tetragonal Cd1 Mg1 Pb1 Se4 Zn1 (I-4, No. 82) (uniaxial strain ∥ [110]: +2%, transverse dimensions constant) was studied in r²SCAN, where its softest optical mode frequency at q = 0 (negative if unstable) equals 44.82 cm⁻¹, its average electronic part of the relative permittivity equals 6.272 and its long-wavelength index of refraction (isotropic average) equals 2.504.
Pt3Cu (I4/mmm) was studied in rSCAN, where its electronic density of states near the Fermi level (within about 0.2 eV) equals 1.207 states/eV per atom and its energy per atom referenced to the Cmmm structure equals 42.40 meV per atom.
Within PET-OMat-S (machine-learned potential), trigonal Al1 Si1 Ti1 (P3212, No. 153) is found to have a formation energy from the elements of -0.4 eV/atom.
Within PET-MAD-S 1.6 (machine-learned potential), trigonal Ga1 In2 N4 Sc1 (P3m1, No. 156) is found to have a mean phonon thermal conductivity κph at a temperature of 300 K of 48.29 W/(m·K), a lattice thermal conductivity perpendicular to the c axis at 300 K of 55.95 W/(m·K), a lattice thermal conductivity κL along c at 300 K of 32.97 W/(m·K) and a mean phonon thermal conductivity κph at 300 K, excluding phonon-isotope scattering of 48.90 W/(m·K).
rhombohedral B4 N1 P1 Sb2 (R3m, No. 160) was studied in LDA, where its formation energy from the elements equals 0.4 eV/atom.
rhombohedral Pb1 Sn1 (R-3m, No. 166) was studied in SOGGA, where its calculated bandgap energy equals 0.0 eV.
SnGeAs2 (I-42d) was studied in AM05, where its cell volume per atom equals 24 Å³ per atom.
Within LDA, Nb3Au2 (I4/mmm) is found to have a cell volume per atom of 17 Å³ per atom. In the lab, Nb3Au2 (I4/mmm) shows a volume of 17.34 Å³/atom (diffraction).
trigonal silver aluminum selenide (P3m1, No. 156) (with the lattice vectors of AgAlS2) was studied in HSE06, where its calculated bandgap energy equals 1.9 eV. When unstrained AgAlSe2 (chalcopyrite, I-42d) is measured, the band gap is 2.55 eV.
Within PET-MAD-S 1.6 (machine-learned potential), wurtzite GaAs (P63mc) (remark: without LO-TO splitting) is found to have a highest optical phonon frequency at Γ of 260 cm⁻¹. In the lab, GaAs (P63mc) shows a highest zone-centre phonon of 267 cm⁻¹ (nanostructure, Raman scattering at room temperature).
Within MS0, trigonal Al1 As1 Ga5 Sb5 (P3m1, No. 156) (remark: doubtful: the gap is so narrow that the bands may be inverted) is found to have an electron effective mass m* of 0.05 m_e.
rhombohedral Hg2 Mg2 Se3 Te1 (R3m, No. 160) was studied in r²SCAN (remark: without LO-TO splitting), where its highest optical phonon frequency at Γ equals 312 cm⁻¹.